Calculated properties

SevenNet-0+D3(BJ) (machine-learned potential) gives triclinic Ge1 N4 O2 Si3 in P1 a mixing energy relative to Ge2N2O and Si2N2O in the Cmc21 structure of 1.368 meV atom⁻¹.
PBEsol predicts that the Se_P defect (next to 2 Ga and 2 In) in orthorhombic Ga1 In3 P4 in Amm2 (+2.25% biaxial strain in the (001) plane, 1/16 doping) has a calculated maximum gap around the Fermi energy of 0.325 eV and a calculated ε(lowest unoccupied) − ε(highest occupied) of 0.000 eV. Experimentally, In0.75Ga0.25P (P63mc) has a band gap of 1.6 eV (nanostructure, 10 K, photoluminescence assigned to band-to-band emission).
PET-OMat-S (machine-learned potential) predicts that FePSe3 in R-3 (remark: doubtful: it includes the strain energy of another functional's geometry) has an E_f of -0.12 eV per atom.
WC predicts that tetragonal C1 In2 N3 Zr2 in P4/mmm has a N(E) within ~0.4 eV of E_F of 0.173 states/eV per atom.
PBE+D3(BJ) gives tetragonal Bi1 Br4 O4 Sb3 in I4mm a directional harmonic mean hole mass ⟨1/m_h*⟩⁻¹ of 0.897 m_e, a highest zone-center phonon frequency of the computed cell of 489.8 cm⁻¹ and a mixing energy relative to BiOBr and SbOBr in the P4/nmm structure of -6.445 meV atom⁻¹.
PBE gives orthorhombic Ge1 Si3 Sn2 in Imm2 a V/N of 25.9 Å3/atom.
HSE06@PBE gives the V_Se^{0} defect in a sheet of Al4 S2 Se1 Te1 (supercell size: 32 atoms) (remark: doubtful) an E_vac − E_CBM of 3.79 eV.
r2SCAN gives the (11-20) surface of MgCdSe2 in R3m (4.3 Å film) an E_vac − E_CBM of 3.44 eV.